Relaxed structures from a DFT study of Re on Si's site in Si2CN4 (Aea2)

They can include metastable forms and reference structures, such as a clean host or a free molecule. Learned potentials proposed many of the starting structures, and made any amorphous part.

A periodic cell (C12N48ReSi23, charge +3), relaxed in r2SCAN with forces of up to 0.37 eV/Å left:
84
Lattice="10.9346 0 0 5.4673 -6.963 -7.2743 5.4673 6.963 -7.2743" pbc="T T T"
C 10.907 -0.158 -14.293
C 16.395 -0.004 -14.305
N 13.524 1.192 -11.999
N 19.234 -1.19 -11.884
C 13.67 -0.007 -11.935
C 19.135 0.013 -11.897
N 19.044 1.215 -11.857
N 13.802 -1.197 -11.832
Si 7.791 -4.198 -9.783
Si 15.815 -2.702 -9.781
Si 13.158 -4.177 -9.713
Si 10.455 -2.793 -9.726
Si 11.448 2.814 -9.684
Si 16.952 2.823 -9.731
Si 8.72 4.143 -9.686
Si 14.2 4.152 -9.687
N 16.588 1.192 -9.485
N 10.756 -1.186 -9.351
C 10.91 0.009 -9.428
C 16.44 0.009 -9.441
N 11.059 1.203 -9.434
N 16.287 -1.188 -9.311
N 11.652 -3.787 -8.967
N 17.12 -3.73 -9.047
N 8.925 -3.202 -8.983
N 7.516 3.161 -8.956
N 12.976 3.17 -8.97
N 15.717 3.746 -8.963
N 10.247 3.819 -8.966
N 14.397 -3.192 -8.949
Re 5.959 -4.165 -7.314
Si 11.475 -4.173 -7.295
Si 8.829 -2.752 -7.34
Si 14.089 -2.764 -7.315
Si 7.693 2.788 -7.288
Si 13.11 2.83 -7.289
Si 15.861 3.964 -7.287
Si 10.402 4.156 -7.281
C 8.191 -0.024 -7.06
N 5.56 -5.892 -6.978
N 11.07 -5.769 -7.017
N 8.228 -1.238 -7.038
N 13.809 -1.174 -7.002
C 13.662 0.026 -7.046
N 8.132 1.172 -7.035
N 13.519 1.213 -7.024
N 5.34 5.634 -6.998
N 10.772 5.767 -6.978
N 8.873 3.801 -6.55
N 7.543 -3.775 -6.52
N 12.995 -3.806 -6.539
N 10.268 -3.163 -6.547
N 15.667 -3.102 -6.481
N 6.16 3.07 -6.531
N 11.603 3.158 -6.538
N 14.349 3.776 -6.542
Si 13.146 -4.141 -4.852
Si 10.423 -2.793 -4.864
Si 11.462 2.815 -4.865
Si 8.717 4.141 -4.883
Si 14.208 4.171 -4.873
Si 7.702 -4.151 -4.762
Si 6.006 2.819 -4.834
Si 4.941 -2.757 -4.737
N 5.409 -1.178 -4.597
N 10.773 -1.166 -4.635
C 5.486 0.028 -4.567
C 10.917 0.029 -4.595
N 5.569 1.222 -4.481
N 11.058 1.225 -4.485
N 6.148 -3.811 -4.115
N 11.629 -3.774 -4.121
N 3.412 -3.133 -4.099
N 8.9 -3.148 -4.102
N 13.017 3.136 -4.139
N 7.534 3.154 -4.109
N 10.258 3.845 -4.14
N 4.808 3.851 -4.131
N 2.862 -1.184 -2.155
C 8.246 -0.005 -2.159
N 8.406 -1.197 -2.098
C 2.657 -0.008 -2.116
N 8.109 1.192 -2.139
N 2.415 1.182 -1.987

A periodic cell (C12N48ReSi23, charge +1, atomic moments summing to 1.8 μB), relaxed in r2SCAN with forces of up to 0.10 eV/Å left:
84
Lattice="10.9346 0 0 5.4673 -6.963 -7.2743 5.4673 6.963 -7.2743" pbc="T T T"
C 10.782 -0.192 -14.266
C 16.416 0.01 -14.329
N 19.274 -1.185 -11.898
C 13.665 0.016 -11.875
C 19.144 0.015 -11.907
N 13.409 1.195 -11.879
N 19.016 1.212 -11.859
N 13.909 -1.162 -11.813
Si 7.776 -4.169 -9.766
Si 13.165 -4.166 -9.712
Si 10.455 -2.779 -9.723
Si 15.887 -2.803 -9.746
Si 16.953 2.778 -9.724
Si 11.459 2.851 -9.707
Si 8.703 4.134 -9.664
Si 14.233 4.142 -9.692
C 10.938 0.037 -9.474
C 16.397 -0.029 -9.466
N 11.095 1.23 -9.455
N 16.56 1.158 -9.512
N 10.776 -1.156 -9.429
N 16.219 -1.216 -9.346
N 17.17 -3.764 -9.074
N 11.672 -3.742 -8.958
N 8.946 -3.188 -8.982
N 12.977 3.21 -8.967
N 15.734 3.713 -8.953
N 10.244 3.816 -8.954
N 14.435 -3.271 -8.923
N 7.523 3.107 -8.944
Re 5.828 -4.23 -7.271
Si 11.479 -4.139 -7.291
Si 8.774 -2.818 -7.315
Si 14.108 -2.741 -7.309
Si 7.715 2.763 -7.267
Si 13.133 2.843 -7.294
Si 15.904 3.986 -7.279
Si 10.407 4.164 -7.277
N 13.549 -1.172 -7.243
C 13.557 0.032 -7.156
N 16.093 -5.943 -6.974
N 11.094 -5.756 -7.047
N 8.296 -1.231 -7.048
C 8.253 -0.026 -7.045
N 8.207 1.176 -6.977
N 13.549 1.227 -7.028
N 10.801 5.779 -7.003
N 5.458 5.59 -6.949
N 7.568 -3.813 -6.536
N 12.991 -3.782 -6.529
N 10.267 -3.165 -6.539
N 15.633 -2.923 -6.461
N 6.177 3.03 -6.526
N 11.624 3.179 -6.542
N 8.881 3.816 -6.54
N 14.373 3.781 -6.548
Si 13.146 -4.135 -4.852
Si 10.416 -2.813 -4.859
Si 11.498 2.814 -4.867
Si 8.761 4.174 -4.866
Si 14.235 4.168 -4.879
Si 7.673 -4.125 -4.829
Si 6.037 2.829 -4.827
Si 4.903 -2.711 -4.75
N 10.79 -1.188 -4.612
C 10.958 0.005 -4.616
N 11.125 1.199 -4.555
C 5.45 0.058 -4.434
N 5.645 1.241 -4.436
N 5.247 -1.128 -4.349
N 13.043 3.153 -4.152
N 11.627 -3.791 -4.113
N 6.141 -3.741 -4.122
N 8.9 -3.168 -4.099
N 3.392 -3.147 -4.071
N 7.555 3.208 -4.102
N 4.828 3.847 -4.132
N 10.284 3.808 -4.134
C 2.714 -0.027 -2.153
C 8.241 -0.014 -2.187
N 7.989 1.162 -2.207
N 2.783 -1.227 -2.079
N 8.5 -1.188 -2.102
N 2.62 1.178 -2.147

A periodic cell (C12N48ReSi23, charge -1), relaxed in r2SCAN with forces of up to 0.15 eV/Å left:
84
Lattice="10.9346 0 0 5.4673 -6.963 -7.2743 5.4673 6.963 -7.2743" pbc="T T T"
C 21.595 -0.156 -14.36
C 16.451 0.005 -14.301
N 13.863 -1.159 -11.862
N 19.319 -1.156 -11.922
C 13.585 0.017 -11.897
C 19.182 0.045 -11.918
N 13.302 1.188 -11.862
N 19.038 1.24 -11.855
Si 7.81 -4.155 -9.788
Si 13.175 -4.209 -9.699
Si 15.914 -2.877 -9.713
Si 10.477 -2.792 -9.716
Si 16.965 2.748 -9.706
Si 11.447 2.857 -9.703
Si 14.222 4.076 -9.703
Si 8.702 4.157 -9.625
N 10.819 -1.161 -9.477
C 16.375 -0.059 -9.468
C 10.933 0.037 -9.494
N 16.686 1.106 -9.454
N 11.035 1.238 -9.45
N 16.047 -1.215 -9.423
N 17.247 -3.747 -9.161
N 8.985 -3.2 -8.983
N 12.97 3.162 -8.95
N 15.727 3.672 -8.96
N 11.689 -3.757 -8.946
N 14.467 -3.388 -8.873
N 7.527 3.114 -8.929
N 10.244 3.82 -8.924
N 13.441 -1.17 -7.481
Re 5.589 -4.137 -7.375
Si 11.496 -4.122 -7.27
Si 8.719 -2.881 -7.307
Si 14.151 -2.711 -7.283
Si 7.705 2.765 -7.255
Si 13.139 2.818 -7.273
Si 15.914 4.059 -7.292
Si 10.409 4.156 -7.252
N 15.888 -5.945 -7.171
C 13.488 0.012 -7.242
N 8.403 -1.219 -7.118
C 8.275 -0.026 -7.062
N 11.185 -5.77 -7.035
N 13.518 1.194 -6.98
N 10.795 5.778 -6.96
N 8.168 1.174 -6.949
N 5.478 5.622 -6.95
N 7.487 -3.782 -6.568
N 14.379 3.78 -6.56
N 12.987 -3.721 -6.493
N 10.244 -3.205 -6.528
N 6.175 3.067 -6.53
N 11.624 3.169 -6.525
N 8.883 3.803 -6.528
N 15.608 -2.656 -6.388
Si 7.582 -4.116 -4.914
Si 10.382 -2.85 -4.851
Si 8.754 4.177 -4.856
Si 14.254 4.18 -4.897
Si 13.158 -4.096 -4.829
Si 6.039 2.837 -4.842
Si 11.507 2.812 -4.842
Si 4.897 -2.632 -4.713
N 10.74 -1.205 -4.612
C 10.951 -0.015 -4.607
N 5.632 1.238 -4.532
N 11.161 1.173 -4.546
C 5.435 0.072 -4.332
N 13.069 3.166 -4.187
N 11.618 -3.807 -4.099
N 6.115 -3.695 -4.091
N 8.87 -3.227 -4.106
N 5.232 -1.092 -4.067
N 7.554 3.197 -4.087
N 4.834 3.84 -4.126
N 10.268 3.791 -4.133
N 3.377 -3.102 -4.029
N 7.928 1.092 -2.283
N 2.731 1.175 -2.292
C 8.214 -0.076 -2.214
C 2.765 -0.021 -2.164
N 8.483 -1.246 -2.105
N 2.79 -1.217 -1.981

A periodic cell (C12N48ReSi23, charge -1, atomic moments summing to 1.7 μB), relaxed in r2SCAN with forces of up to 0.26 eV/Å left:
84
Lattice="10.9346 0 0 5.4673 -6.963 -7.2743 5.4673 6.963 -7.2743" pbc="T T T"
C 16.445 0.018 -14.306
N 19.285 -1.155 -11.878
C 13.596 0.029 -11.88
C 19.174 0.046 -11.936
N 13.268 1.189 -11.902
N 19.063 1.248 -11.937
N 13.927 -1.132 -11.794
Si 7.827 -4.262 -9.832
Si 13.156 -4.188 -9.67
Si 15.979 -2.965 -9.67
Si 10.423 -2.785 -9.701
Si 16.925 2.705 -9.69
Si 11.416 2.874 -9.689
Si 14.21 4.095 -9.697
Si 8.646 4.141 -9.6
C 10.895 0.045 -9.472
N 16.639 1.062 -9.451
N 16.296 -1.324 -9.384
N 10.729 -1.148 -9.443
C 16.467 -0.134 -9.45
N 11.055 1.24 -9.441
N 17.214 -4.049 -9.256
N 8.922 -3.221 -8.98
N 11.66 -3.727 -8.928
N 7.486 3.085 -8.904
N 12.934 3.22 -8.942
N 15.694 3.64 -8.944
N 10.195 3.808 -8.907
N 14.467 -3.378 -8.837
N 16.368 -5.951 -7.486
N 13.402 -1.117 -7.528
Re 5.602 -4.011 -7.378
Si 11.464 -4.108 -7.258
Si 8.682 -2.858 -7.309
Si 14.091 -2.647 -7.279
C 13.475 0.066 -7.277
Si 13.123 2.869 -7.269
Si 15.921 4.074 -7.286
C 16.393 6.802 -7.279
Si 7.679 2.773 -7.22
Si 10.376 4.167 -7.24
N 8.399 -1.194 -7.137
C 8.28 -0.002 -7.051
N 11.204 -5.761 -7.017
N 13.536 1.242 -7.014
N 5.537 5.608 -6.976
N 10.77 5.794 -6.989
N 8.189 1.196 -6.909
N 14.369 3.828 -6.568
N 7.435 -3.713 -6.534
N 12.943 -3.662 -6.48
N 10.193 -3.218 -6.522
N 6.142 3.041 -6.501
N 11.605 3.194 -6.52
N 8.855 3.827 -6.499
N 15.543 -2.605 -6.368
Si 7.544 -4.108 -4.891
Si 14.241 4.192 -4.899
Si 13.121 -4.095 -4.828
Si 10.355 -2.87 -4.841
Si 6.03 2.844 -4.809
Si 11.501 2.799 -4.841
Si 8.761 4.19 -4.817
Si 4.833 -2.621 -4.695
N 10.749 -1.237 -4.597
C 10.955 -0.045 -4.64
N 11.168 1.142 -4.636
N 5.681 1.24 -4.45
C 5.427 0.079 -4.29
N 13.078 3.143 -4.214
N 11.578 -3.854 -4.089
N 6.07 -3.68 -4.08
N 8.837 -3.229 -4.097
N 5.181 -1.083 -4.055
N 7.54 3.234 -4.053
N 4.814 3.845 -4.112
N 10.264 3.759 -4.103
N 3.327 -3.11 -4.003
N 2.98 1.122 -2.419
C 2.841 -0.057 -2.201
C 8.221 -0.049 -2.198
N 7.91 1.114 -2.232
N 8.523 -1.214 -2.12
N 2.718 -1.235 -1.942

A periodic cell (C12N48ReSi23, charge -3), relaxed in r2SCAN with forces of up to 0.47 eV/Å left:
84
Lattice="10.9346 0 0 5.4673 -6.963 -7.2743 5.4673 6.963 -7.2743" pbc="T T T"
C 16.351 0.074 -14.335
C 11.016 -0.039 -13.911
C 19.08 -0.069 -11.869
C 13.73 0.112 -11.872
N 19.27 -1.259 -11.832
N 13.838 -1.096 -11.835
N 18.865 1.119 -11.839
N 13.646 1.313 -11.835
Si 13.1 -4.069 -9.69
Si 10.409 -2.797 -9.724
Si 11.482 2.864 -9.728
Si 16.926 2.869 -9.657
Si 8.758 4.161 -9.729
Si 14.196 4.204 -9.688
Si 7.791 -4.285 -9.564
N 10.878 -1.167 -9.617
C 10.992 0.031 -9.563
Si 15.871 -2.839 -9.545
N 11.111 1.228 -9.458
N 16.155 -1.121 -9.447
C 16.381 0.056 -9.411
N 16.601 1.249 -9.323
N 14.197 -3.003 -8.966
N 11.584 -3.763 -8.935
N 8.928 -3.074 -8.947
N 12.975 3.224 -8.937
N 7.515 3.262 -8.937
N 10.253 3.787 -8.933
N 15.704 3.848 -8.923
Re 16.908 -4.384 -8.08
Si 11.431 -4.086 -7.257
Si 14.163 -2.818 -7.25
Si 8.764 -2.714 -7.271
Si 13.105 2.829 -7.263
Si 7.688 2.936 -7.259
Si 10.411 4.201 -7.266
Si 15.842 4.205 -7.23
N 8.57 -1.02 -7.127
C 8.339 0.155 -7.081
N 13.399 1.181 -7.074
N 10.836 5.832 -7.089
N 10.934 -5.688 -6.973
C 13.522 -0.02 -7.017
N 8.145 1.344 -6.984
N 13.628 -1.214 -6.906
N 16.063 5.791 -6.889
N 15.661 -3.158 -6.583
N 12.962 -3.851 -6.515
N 7.56 -3.571 -6.531
N 10.308 -3.038 -6.504
N 6.159 3.217 -6.531
N 11.622 3.263 -6.483
N 14.346 3.717 -6.488
N 8.891 3.922 -6.494
N 5.911 -5.888 -6.395
Si 4.932 -2.864 -4.952
Si 7.668 -4.044 -4.944
Si 6.016 2.812 -4.869
Si 13.12 -4.19 -4.838
Si 10.417 -2.763 -4.812
N 11.001 1.223 -4.797
Si 11.447 2.861 -4.792
Si 14.167 4.056 -4.807
Si 8.747 4.235 -4.79
C 5.478 -0.022 -4.666
N 5.762 1.155 -4.691
N 5.205 -1.193 -4.595
C 10.92 0.036 -4.629
N 10.837 -1.159 -4.455
N 11.614 -3.781 -4.074
N 6.178 -3.726 -4.108
N 3.436 -3.258 -4.105
N 8.892 -3.098 -4.082
N 7.503 3.239 -4.103
N 4.773 3.73 -4.104
N 12.964 3.11 -4.027
N 10.241 3.826 -4.029
N 3.284 1.207 -2.522
C 3.122 0.02 -2.385
N 2.96 -1.173 -2.206
C 8.142 0.056 -2.179
N 7.914 1.239 -2.168
N 8.311 -1.139 -2.138
N 10.857 1.398 -1.882

A periodic cell (C12N48ReSi23, charge -2, atomic moments summing to 0.9 μB), relaxed in r2SCAN with forces of up to 0.58 eV/Å left:
84
Lattice="10.9346 0 0 5.4673 -6.963 -7.2743 5.4673 6.963 -7.2743" pbc="T T T"
C 16.354 0.077 -14.329
C 10.95 -0.023 -13.88
C 19.087 -0.045 -11.875
C 13.727 0.074 -11.854
N 19.273 -1.236 -11.842
N 13.838 -1.131 -11.824
N 18.877 1.142 -11.839
N 13.635 1.274 -11.808
Si 13.107 -4.092 -9.697
Si 10.423 -2.768 -9.73
Si 11.483 2.879 -9.744
Si 16.933 2.872 -9.67
Si 8.76 4.17 -9.737
Si 14.196 4.191 -9.709
Si 7.791 -4.199 -9.597
Si 15.883 -2.818 -9.573
N 10.895 -1.148 -9.601
C 10.991 0.053 -9.56
N 11.09 1.251 -9.465
N 16.223 -1.139 -9.439
C 16.415 0.048 -9.418
N 16.601 1.244 -9.345
N 14.252 -3.061 -8.967
N 8.926 -3.035 -8.952
N 11.595 -3.748 -8.945
N 12.978 3.22 -8.948
N 7.524 3.255 -8.946
N 10.261 3.815 -8.949
N 15.708 3.847 -8.937
Re 16.922 -4.397 -7.979
Si 11.445 -4.085 -7.265
Si 14.169 -2.81 -7.259
Si 8.762 -2.733 -7.262
Si 13.114 2.834 -7.275
Si 7.687 2.918 -7.267
Si 10.414 4.205 -7.274
Si 15.844 4.205 -7.246
N 13.408 1.188 -7.074
N 10.819 5.836 -7.066
N 10.95 -5.684 -6.983
N 8.45 -1.074 -7.026
C 13.54 -0.011 -7.039
C 8.269 0.114 -7.041
N 8.101 1.308 -6.997
N 13.655 -1.207 -6.95
N 16.068 5.804 -6.911
N 7.598 -3.719 -6.573
N 15.68 -3.147 -6.606
N 12.974 -3.836 -6.524
N 10.312 -3.035 -6.521
N 6.162 3.231 -6.537
N 11.628 3.263 -6.498
N 14.35 3.728 -6.493
N 8.899 3.891 -6.501
N 5.793 -5.86 -6.318
Si 4.938 -2.853 -4.961
Si 7.678 -4.093 -4.936
Si 6.013 2.821 -4.874
Si 13.126 -4.174 -4.846
Si 10.421 -2.763 -4.827
N 11.027 1.224 -4.764
Si 11.453 2.859 -4.816
Si 14.176 4.09 -4.818
Si 8.751 4.207 -4.801
C 5.467 -0.01 -4.68
N 5.715 1.174 -4.682
N 5.221 -1.187 -4.627
C 10.928 0.034 -4.62
N 10.825 -1.159 -4.458
N 11.62 -3.773 -4.083
N 6.185 -3.719 -4.131
N 3.441 -3.235 -4.118
N 8.895 -3.115 -4.108
N 7.509 3.219 -4.106
N 4.778 3.753 -4.109
N 12.957 3.152 -4.027
N 10.252 3.813 -4.029
N 3.164 1.242 -2.401
C 3.037 0.043 -2.329
N 2.941 -1.16 -2.223
N 8.319 -1.151 -2.165
C 8.155 0.043 -2.192
N 7.945 1.229 -2.163
N 10.957 1.347 -1.783

A periodic cell (C12N48ReSi23, atomic moments summing to 0.9 μB), relaxed in r2SCAN with forces of up to 0.19 eV/Å left:
84
Lattice="10.9346 0 0 5.4673 -6.963 -7.2743 5.4673 6.963 -7.2743" pbc="T T T"
C 16.43 0.016 -14.321
N 19.271 -1.173 -11.909
C 13.644 0.026 -11.883
C 19.158 0.028 -11.921
N 13.34 1.192 -11.929
N 19.049 1.228 -11.877
N 13.939 -1.141 -11.779
Si 7.786 -4.184 -9.761
Si 13.15 -4.17 -9.715
Si 15.928 -2.921 -9.687
Si 10.447 -2.774 -9.727
Si 16.941 2.714 -9.714
Si 11.43 2.87 -9.715
Si 14.217 4.116 -9.705
Si 8.666 4.151 -9.642
N 10.817 -1.152 -9.469
C 10.936 0.046 -9.497
N 16.639 1.07 -9.496
N 11.056 1.245 -9.464
C 16.462 -0.121 -9.439
N 16.294 -1.31 -9.318
N 17.181 -3.923 -9.074
N 11.652 -3.751 -8.959
N 8.933 -3.147 -8.992
N 12.943 3.222 -8.962
N 15.7 3.638 -8.957
N 14.409 -3.283 -8.929
N 7.497 3.111 -8.93
N 10.214 3.822 -8.943
Si 11.473 -4.125 -7.285
Si 8.761 -2.792 -7.321
Si 14.106 -2.721 -7.318
N 13.471 -1.16 -7.346
Si 13.109 2.845 -7.29
Si 15.883 4.006 -7.296
Si 10.39 4.173 -7.267
Re 5.763 -4.234 -7.203
C 13.505 0.037 -7.203
Si 7.697 2.8 -7.249
N 15.894 -5.947 -7.139
N 8.409 -1.167 -7.057
C 16.123 6.784 -7.09
N 11.121 -5.753 -7.029
C 8.299 0.029 -7.028
N 13.525 1.229 -7.026
N 5.42 5.607 -7.01
N 10.815 5.783 -7.004
N 8.209 1.229 -6.931
N 7.549 -3.732 -6.556
N 14.354 3.783 -6.554
N 12.975 -3.748 -6.519
N 10.255 -3.168 -6.537
N 6.157 3.061 -6.524
N 11.6 3.179 -6.532
N 8.863 3.857 -6.524
N 15.589 -2.841 -6.437
Si 7.619 -4.114 -4.886
Si 13.131 -4.125 -4.85
Si 10.393 -2.843 -4.851
Si 11.495 2.801 -4.853
Si 14.219 4.171 -4.885
Si 6.024 2.846 -4.833
Si 8.767 4.188 -4.836
Si 4.856 -2.679 -4.743
N 10.783 -1.221 -4.571
C 10.972 -0.029 -4.609
N 11.167 1.162 -4.585
N 5.635 1.251 -4.474
C 5.42 0.074 -4.409
N 5.202 -1.105 -4.264
N 13.038 3.161 -4.153
N 11.599 -3.839 -4.107
N 6.104 -3.712 -4.125
N 8.871 -3.2 -4.106
N 7.537 3.226 -4.101
N 4.811 3.85 -4.135
N 10.271 3.763 -4.107
N 3.348 -3.123 -4.047
N 7.956 1.139 -2.263
N 2.848 1.185 -2.258
C 2.793 -0.018 -2.171
C 8.243 -0.03 -2.213
N 8.533 -1.198 -2.113
N 2.743 -1.217 -2.022

A periodic cell (C12N48ReSi23, charge +2, atomic moments summing to 0.9 μB), relaxed in r2SCAN with forces of up to 0.37 eV/Å left:
84
Lattice="10.9346 0 0 5.4673 -6.963 -7.2743 5.4673 6.963 -7.2743" pbc="T T T"
C 16.409 0.014 -14.318
N 13.521 1.196 -11.973
N 19.266 -1.186 -11.89
C 13.682 0.002 -11.9
C 19.142 0.014 -11.895
N 13.83 -1.187 -11.785
N 19.027 1.213 -11.844
Si 7.787 -4.189 -9.761
Si 15.852 -2.757 -9.754
Si 13.161 -4.174 -9.704
Si 10.454 -2.788 -9.719
Si 11.46 2.826 -9.7
Si 16.966 2.793 -9.721
Si 8.719 4.13 -9.68
Si 14.219 4.143 -9.686
N 11.099 1.208 -9.451
N 16.627 1.157 -9.501
N 10.764 -1.175 -9.371
C 10.933 0.016 -9.444
C 16.459 -0.025 -9.441
N 16.294 -1.218 -9.303
N 17.136 -3.782 -9.056
N 11.657 -3.772 -8.959
N 8.929 -3.182 -8.976
N 12.974 3.194 -8.963
N 15.723 3.703 -8.957
N 10.248 3.805 -8.957
N 14.407 -3.213 -8.939
N 7.525 3.148 -8.938
Re 5.916 -4.224 -7.282
Si 11.476 -4.151 -7.287
Si 8.808 -2.755 -7.322
Si 14.101 -2.75 -7.308
Si 7.71 2.796 -7.265
Si 13.129 2.846 -7.286
Si 15.884 3.97 -7.285
Si 10.416 4.168 -7.279
N 16.132 -5.916 -7.182
N 13.664 -1.169 -7.1
C 13.602 0.036 -7.092
C 16.258 6.788 -7.1
N 11.063 -5.75 -7.001
N 8.301 -1.201 -7.017
C 8.255 0.007 -7.039
N 8.203 1.205 -6.998
N 13.532 1.231 -7.028
N 5.42 5.611 -7.013
N 10.814 5.78 -7.024
N 7.557 -3.753 -6.526
N 12.996 -3.797 -6.533
N 10.271 -3.15 -6.54
N 15.65 -3.029 -6.475
N 6.172 3.06 -6.519
N 11.62 3.176 -6.534
N 8.886 3.834 -6.541
N 14.368 3.786 -6.532
Si 13.149 -4.141 -4.852
Si 10.433 -2.8 -4.857
Si 11.482 2.817 -4.862
Si 8.737 4.161 -4.864
Si 14.223 4.168 -4.863
Si 7.71 -4.14 -4.798
Si 6.027 2.813 -4.823
Si 4.928 -2.755 -4.749
N 10.806 -1.179 -4.602
C 10.944 0.018 -4.596
N 5.357 -1.172 -4.494
C 5.476 0.029 -4.507
N 5.595 1.223 -4.452
N 11.082 1.216 -4.52
N 6.155 -3.798 -4.129
N 11.631 -3.795 -4.113
N 3.409 -3.145 -4.087
N 8.91 -3.149 -4.099
N 13.03 3.141 -4.133
N 7.551 3.167 -4.1
N 4.821 3.84 -4.125
N 10.274 3.831 -4.132
C 8.256 -0.012 -2.164
N 8.039 1.172 -2.163
N 2.852 -1.208 -2.137
N 8.493 -1.192 -2.09
C 2.7 -0.021 -2.127
N 2.519 1.177 -2.029

A periodic cell (C12N48ReSi23, charge -4, atomic moments summing to 0.9 μB), relaxed in r2SCAN with forces of up to 0.35 eV/Å left:
84
Lattice="10.9346 0 0 5.4673 -6.963 -7.2743 5.4673 6.963 -7.2743" pbc="T T T"
C 11.08 -0.084 -14.282
C 16.376 -0.026 -14.289
N 13.625 -1.142 -11.983
C 13.587 0.068 -12.005
N 13.543 1.273 -11.973
N 19.268 -1.257 -11.808
C 19.11 -0.064 -11.832
N 18.94 1.134 -11.784
N 15.668 -2.994 -11.298
Si 13.134 -4.122 -9.678
Si 10.487 -2.826 -9.712
Si 11.49 2.82 -9.699
Si 14.182 4.139 -9.674
Si 8.794 4.191 -9.687
Si 7.807 -4.183 -9.564
Si 15.801 -2.602 -9.559
N 11.09 -1.237 -9.569
N 15.615 -0.844 -9.583
Si 16.951 2.904 -9.639
C 11.094 -0.031 -9.546
N 11.107 1.175 -9.479
C 16.154 0.218 -9.444
N 16.704 1.288 -9.25
N 11.594 -3.89 -8.932
N 9.003 -3.018 -8.947
N 14.162 -3.023 -8.926
N 12.987 3.154 -8.903
N 7.522 3.315 -8.92
N 10.269 3.738 -8.899
N 15.705 3.851 -8.916
Re 16.935 -4.118 -8.187
Si 8.786 -2.707 -7.277
Si 7.671 2.914 -7.26
Si 11.439 -4.183 -7.24
Si 14.146 -2.847 -7.221
Si 13.059 2.788 -7.182
Si 10.458 4.07 -7.185
Si 15.821 4.199 -7.214
N 6.107 -5.973 -7.124
N 8.74 -1.008 -7.056
C 8.363 0.132 -7.071
N 13.477 1.144 -7.05
N 10.81 5.742 -7.061
C 13.548 -0.057 -6.966
N 8.012 1.284 -7.037
N 11.008 -5.787 -6.91
N 13.617 -1.255 -6.828
N 15.982 5.785 -6.811
N 15.644 -3.212 -6.555
N 12.959 -3.89 -6.49
N 7.521 -3.501 -6.544
N 10.299 -3.145 -6.496
N 6.155 3.228 -6.522
N 14.345 3.69 -6.48
N 8.891 3.833 -6.493
N 11.623 3.167 -6.383
Si 7.647 -4.045 -4.973
N 10.74 1.158 -4.973
Si 4.932 -2.883 -4.938
Si 6.02 2.807 -4.864
Si 13.139 -4.19 -4.81
Si 10.41 -2.82 -4.815
Si 14.177 4.057 -4.809
Si 8.724 4.22 -4.818
C 5.484 -0.037 -4.668
C 10.77 -0.019 -4.711
N 5.718 1.151 -4.691
N 5.263 -1.219 -4.595
N 10.799 -1.212 -4.474
Si 11.358 2.664 -4.309
N 6.167 -3.769 -4.096
N 11.625 -3.797 -4.058
N 3.439 -3.227 -4.073
N 8.892 -3.182 -4.069
N 7.513 3.192 -4.089
N 4.8 3.739 -4.097
N 13.034 3.095 -4.019
N 11.226 2.002 -2.56
C 3.146 0.071 -2.267
N 3.283 1.265 -2.328
N 8.266 -1.201 -2.161
N 3.033 -1.139 -2.173
C 8.186 0.005 -2.19
N 8.071 1.204 -2.168

A periodic cell (C12N48ReSi23, charge -1), relaxed in r2SCAN with forces of up to 0.21 eV/Å left:
84
Lattice="10.9346 0 0 5.4673 -6.963 -7.2743 5.4673 6.963 -7.2743" pbc="T T T"
C 16.436 0.02 -14.355
C 21.623 -0.178 -14.325
N 19.325 -1.214 -11.929
C 19.169 -0.018 -11.925
C 13.675 0.073 -11.894
N 13.361 1.236 -11.907
N 19.006 1.177 -11.855
N 13.994 -1.091 -11.816
Si 10.472 -2.81 -9.772
Si 11.419 2.862 -9.764
Si 7.749 -4.162 -9.728
Si 13.189 -4.135 -9.731
Si 15.954 -2.922 -9.672
Si 16.93 2.739 -9.712
Si 14.211 4.13 -9.715
Si 8.669 4.153 -9.666
N 10.897 -1.179 -9.615
C 10.962 0.024 -9.607
N 11.03 1.229 -9.551
N 16.307 -1.281 -9.372
C 16.456 -0.091 -9.441
N 16.61 1.108 -9.446
N 17.165 -3.921 -9.057
N 11.673 -3.777 -8.978
N 8.963 -3.126 -9.024
N 12.933 3.208 -9
N 15.701 3.69 -8.97
N 10.213 3.809 -8.963
N 14.403 -3.209 -8.945
N 7.495 3.132 -8.944
Si 8.834 -2.757 -7.356
Si 11.497 -4.128 -7.297
Si 14.088 -2.705 -7.322
N 13.311 -1.199 -7.305
Si 7.71 2.834 -7.267
Si 13.097 2.824 -7.326
Si 15.879 4.03 -7.292
Si 10.409 4.172 -7.293
C 13.404 0.002 -7.219
N 16.041 -5.948 -7.079
N 8.532 -1.111 -7.127
C 8.373 0.077 -7.072
N 13.476 1.197 -7.093
N 10.873 5.782 -7.074
N 11.074 -5.743 -7.028
Re 5.808 -4.175 -7.046
N 8.244 1.27 -6.952
N 5.356 5.581 -6.879
N 7.665 -3.677 -6.572
N 10.324 -3.12 -6.553
N 6.168 3.055 -6.553
N 14.345 3.724 -6.568
N 13.012 -3.816 -6.537
N 11.603 3.175 -6.544
N 8.878 3.897 -6.541
N 15.552 -2.695 -6.448
Si 13.138 -4.167 -4.858
Si 7.635 -4.07 -4.931
Si 10.415 -2.838 -4.854
Si 6.066 2.825 -4.866
Si 11.488 2.806 -4.856
Si 14.225 4.113 -4.9
Si 4.828 -2.637 -4.766
Si 8.787 4.228 -4.847
C 10.969 -0.03 -4.609
N 11.134 1.162 -4.646
N 10.807 -1.224 -4.514
N 5.841 1.188 -4.538
C 5.465 0.059 -4.394
N 6.103 -3.674 -4.173
N 5.107 -1.076 -4.177
N 4.808 3.748 -4.154
N 11.604 -3.858 -4.117
N 3.35 -3.159 -4.059
N 8.885 -3.171 -4.113
N 13.028 3.138 -4.148
N 7.551 3.269 -4.116
N 10.28 3.782 -4.112
N 8.067 1.182 -2.287
C 2.797 -0.004 -2.174
C 8.26 -0.005 -2.227
N 2.838 1.2 -2.226
N 2.768 -1.209 -2.065
N 8.446 -1.194 -2.121
